| Compound | Symmetry | System | lab value | Theory | Remark | Result |
|---|---|---|---|---|---|---|
| B2 TiOs | - | - | volume 14.47 Å³/atom (diffraction) | DFT (PBE) | - | atomic volume 15 Å^3/atom |
| Li3Ga | Fm-3m, cubic | under uniaxial strain of -0.5% in the [111] direction | - | DFT (PBE) | - | density of states within about 0.2 eV of the Fermi energy 0.400 states/eV per atom; ⟨vF⟩ 8.079 10⁵ m/s; strain energy Es 0.069 meV per atom; uniaxial stress (tension positive) -0.312 GPa |
| vanadium(V) oxide | Cmmm, orthorhombic | - | - | DFT (PBE) | - | density of states within about 0.2 eV of the Fermi energy 0.184 states/eV per atom |
| Zn3CdF8 | Pm-3m, cubic | - | - | HSE06@PBE | - | calculated band-gap energy 5.1 eV |
| tetragonal pentatantalum trisilicide | - | -1% isotropic strain within the (110) plane | unstrained Ta5Si3 (I4/mcm): volume 15.44 Å³/atom (diffraction) | PET-OMAD-S (machine-learned potential) | - | atomic volume 15 Å^3/atom |
| Sr2NiB6O12 | R-3 | - | - | PBE+U | - | enthalpy of formation -2.9 eV per atom |
| ferroelectric lithium niobate | R3c, rhombohedral | - | - | DFT (PBEsol) | doubtful | electron effective mass 1.46 m₀ |
| SrAl2Si2 | P-3m1, trigonal | +2% axial strain along [0001] at fixed cross-section | - | DFT (PBEsol) | - | average nearest-neighbour interatomic distance 2.654 Å; shortest Al–neighbor distance in the first coordination shell 2.524 Å; longest Al–neighbour distance in the first coordination sphere 2.604 Å |
| molybdenum disulphide | - | ultrathin sheet, uniaxial ε = +1.5% along the shortest lattice translation | - | DFT (PBE) | - | harmonic average of the effective mass of holes over crystal directions 2.726 m₀; strain energy Es 2.245 meV per atom; uniaxial stress as force per unit width (positive for tension) 1.737 N/m |
| manganese chloride | C2/m, monoclinic | -3.6% isotropic strain within the (001) plane | - | DFT-LDA | - | highest spin magnetic moment among all atomic sites 4.423 Bohr magnetons |
| MgPbO3 | Pnma, orthorhombic | at a pressure of 5 GPa | - | DFT (PBEsol) | - | enthalpy relative to the R3c phase 106.5 meV per atom |
| NbSn2SSe5 | - | sheet, -2% biaxial strain in its plane | - | DFT (PBE) | - | average nearest-neighbour interatomic distance 2.597 Å; thickness t measured between outermost atomic centres 3.447 Å; shortest S–neighbor distance in the first coordination shell 2.582 Å; longest S–neighbour distance in the first coordination sphere 2.617 Å |